First-principles data

Within HSE06 hybrid DFT, orthorhombic TmVO₃ is found to have a mean altermagnetic splitting in HSE06 of 0.016 eV. SnNb₂O₇ [P2₁/c] was studied in r²SCAN+rVV10, where its density equals 5.80 g/cm³, its energy above competing phases equals 2 meV/atom and its cohesive energy equals 6.33 eV/atom. Within r2SCAN meta-GGA, NaRa₄B₃N₆ [Im3̄m] is found to have a density of 6.49 g/cm³, an energy above competing phases of -27 meV/atom and a cohesive energy of 4.93 eV/atom. CsTi₂BiTe [I4mm] was studied in r2SCAN meta-GGA, where its volume equals 33 Å³/atom. Within r2SCAN meta-GGA, Y₂ScFe₆Os₃B₆ [R3̄m] is found to have a shear modulus of 109 GPa and a Young's modulus of 267 GPa. HfSnMoTe₆ [Pm] was studied in r²SCAN+rVV10, where its density equals 7.25 g/cm³, its energy above competing phases equals 105 meV/atom, its cohesive energy equals 3.86 eV/atom and its states at Fermi level equals 0.37 per eV per atom. Hf5Ti2B2 [C2/m] was studied in r2SCAN meta-GGA, where its volume equals 17 Å³/atom. WSi3 [P21/m] was studied in r2SCAN meta-GGA, where its volume equals 15 Å³/atom. Ba₂LaTaO₆ [P2₁/c] was studied in r2SCAN meta-GGA, where its magnetic moment equals 0.0 μB/atom. ScMoFeRu3Ga2 [Cmme] (double counting: fixed, bands: pbesol, kelvin: 600) was studied in PBEsol+DMFT at 600 K with a fixed double counting, paramagnetic, where its paramagnet's gap by DMFT equals 0.0 eV, its mass enhancement by DMFT equals 1.46, its electronic heat capacity coefficient γ by DMFT, per formula unit equals 20.0 mJ/(mol K²), its paramagnet's largest lasting local moment along one axis by DMFT equals 0.71 μB and its largest instantaneous local moment along one axis by DMFT equals 1.88 μB. Experiment gives InTe (Fm-3m) a volume of 29.22 Å³/atom (diffraction). Within r²SCAN+rVV10, InTe [Pnnm] is found to have a volume of 32 Å³/atom. ZrTaN3 [R3c] was studied in r2SCAN meta-GGA, where its density equals 8.61 g/cm³, its energy above competing phases equals 42 meV/atom and its cohesive energy equals 7.08 eV/atom.